[TM] hexagonal Ag1 Al3 Ir2 Zr3 (space group P-62m, #189): N(E) within ~0.2 eV of E_F = 0.280 states/eV per atom
[DFT (PBEsol)] BaInBO3F2 (space group P63/m): G_VRH = 30.99 GPa, Young's modulus E in the Hill approximation = 80.78 GPa, stiffness matrix element C11 = 133.7 GPa, stiffness matrix element C12 = 82.20 GPa, stiffness matrix element C13 = 32.71 GPa
[DFT (PBEsol)] orthorhombic Al2 Ba2 Ge1 Si1 Zn4 (space group Amm2, #38), -1.5% uniaxial deformation along [001]: N(E) within ~0.2 eV of E_F = 0.373 states/eV per atom, ΔE vs. the undeformed cell = 1.151 meV/atom, uniaxial stress σ (positive in tension) = -1.166 GPa
[DFT-LDA] chalcopyrite CuInSe2 (space group I-42d): volume per atom = 23 Å³ per atom; vs expt.: volume = 24.26 Å³/atom (diffraction)
[HSE06 hybrid DFT] monoclinic As3 Cu1 O8 (space group C2/m, #12) (remark: doubtful: it relaxed to a cell whose proportions differ from the given one's by over 8%): calculated E_gap = 1.6 eV
[DFT-LDA] orthorhombic As1 Rh1 Se1 (space group Pca21, #29) (remark: doubtful: it includes the strain energy of another functional's geometry): heat of formation = -0.6 eV atom⁻¹
[r2SCAN meta-GGA] tetragonal Al1 In1 P2 (space group I-42d, #122), (001) in-plane biaxial strain of +1.5%: volume per atom = 23 Å³ per atom
[DFT (PBEsol)] tetragonal Mg2 Si1 Te4 (space group I-42m, #121): calculated E_gap = 1.5 eV